Q: What does SCAN+rVV10 give for barium titanium oxide (BaTiO3) (R-3, No. 148)?
A: The volume is 14.2 Å³ per atom.
In the lab, BaTiO3 (R3m) shows a volume of 12.84 Å³/atom (diffraction).

Task: estimate the LAK result for Hf3Zn2Ga (P4/mmm, No. 123).
Answer: volume 18.6 Å³ per atom

Task: estimate the DFT-r2SCAN result for Ga3AlNSbAs2 (Pm, No. 6).
Answer: volume 20.5 Å³ per atom

Q: What does MACE-MPA-0 (machine-learned potential) give for HfMo3C2N2 (P-3m1)?
A: The volume is 10.9 Å³ per atom.

Task: estimate the DFT-PBEsol result for Zn2AgInTe4 (I-42m, No. 121).
Answer: volume 30.4 Å³ per atom

Task: estimate the DFT (LDA) result for TePI (P3m1).
Answer: volume 28.4 Å³ per atom

Q: What does DFT-r2SCAN give for aluminium oxide (Al2O3) (R3m, No. 160) (biaxially strained by -1.5% in the (0001) plane)?
A: The volume is 8.8 Å³ per atom.
Experiment gives unstrained Al2O3 (R-3c) a volume of 8.47 Å³/atom (diffraction).

Task: estimate the DFT-PBEsol result for 2-manganese tetraphosphide (biaxially strained by -1% in the (010) plane).
Answer: volume 13.9 Å³ per atom
When unstrained MnP4 (P-1) is measured, the volume is 14.61 Å³/atom (diffraction).

Task: estimate the DFT-HSE06 result for Pt2RhAl (P4/mmm, No. 123).
Answer: volume 14.2 Å³ per atom

Task: estimate the PET-OMat-S (machine-learned potential) result for Mo2Sn3Pb (Fmm2, No. 42).
Answer: volume 21.6 Å³ per atom

Q: What does DFT-PBEsol give for In2AlPSb2 (P3m1, No. 156)?
A: The volume is 29.5 Å³ per atom.

Q: What does DFT (LDA) give for molybdenum monoarsenide (MoAs) (P6_3/mmc, No. 194)?
A: The volume is 15.6 Å³ per atom.

Task: estimate the MS-PBEl result for Ba4SrTe5 (R-3m, No. 166) (uniaxial strain ε = +1.2% along [0001]).
Answer: volume 43.9 Å³ per atom

Q: What does DFT-r2SCAN give for Ta4Nb5 (P-3m1, No. 164)?
A: The volume is 18.0 Å³ per atom.

Task: estimate the HISS+SOC result for Sr4Cd4SiGe3 (I4mm, No. 107).
Answer: volume 26.1 Å³ per atom

Task: estimate the DFT-PBEsol result for Ni2Co3Pd (P-6m2, No. 187).
Answer: volume 11.3 Å³ per atom

Task: estimate the PET-OMat-S (machine-learned potential) result for silicon dioxide (SiO2) (Ama2, No. 40).
Answer: volume 15.7 Å³ per atom
When SiO2 (P3221) is measured, the volume is 13.03 Å³/atom (diffraction).

Q: What does AM05 give for Na2Sb2STe2Se (P1, No. 1)?
A: The volume is 30.2 Å³ per atom.

Q: What does DFT-HSE06 give for Mg2Cd2Zn2Se3S3 (P1, No. 1)?
A: The volume is 24.3 Å³ per atom.

Q: What does PET-OMat-S (machine-learned potential) give for Cs2TlInCl4 (P2/m, No. 10)?
A: The volume is 39.0 Å³ per atom.

Q: What does LC-ωPBE give for Ga3Al4P7 (I-4m2, No. 119)?
A: The volume is 19.8 Å³ per atom.

Q: What does MS0 give for InScCu2O2Te2 (P4mm, No. 99) (pressurized to 5 GPa)?
A: The volume is 16.5 Å³ per atom.

Q: What does WC give for LaSc2In3 (P4/mmm, No. 123)?
A: The volume is 24.1 Å³ per atom.

Task: estimate the PET-OMat-S (machine-learned potential) result for AgZn3InS5 (P1, No. 1) (pressurized to 3 GPa).
Answer: volume 21.1 Å³ per atom